| Crystal | Symmetry | System | Functional | Remark | Result | expt. |
|---|---|---|---|---|---|---|
| ordered Ta₀.₅Nb₀.₅Ga₃ | C2/m | v(Ga)⁰ center (next to 8 Ga, 3 Nb and 1 Ta), 24-atom supercell | PBE | - | average DOS within approximately ±0.4 eV of the Fermi level 0.318 states/eV per atom | - |
| hexagonal Laves phase TiFe₂ | - | - | SCAN | doubtful | average DOS within approximately ±0.4 eV of the Fermi level 0.678 states/eV per atom; near-E_F spin polarization -20.87 %; highest spin magnetic moment among all atomic sites 2.397 Bohr magnetons | ordered moment 1.4 μB (for Fe, the largest, on the 6h site, at 4 K) |
| Co₃Cu | P6̄m2 | Ni(Co) center (next to 12 Co), 16.7% Ni doping | PBEsol | - | average DOS within approximately ±0.4 eV of the Fermi level 0.999 states/eV per atom; near-E_F spin polarization -59.66 %; total spin magnetic moment of the cell 8.595 Bohr magnetons; highest spin magnetic moment among all atomic sites 1.644 Bohr magnetons | - |
| NaSnBi2 | P4/mmm | - | WC | - | average DOS within approximately ±0.4 eV of the Fermi level 0.479 states/eV per atom | - |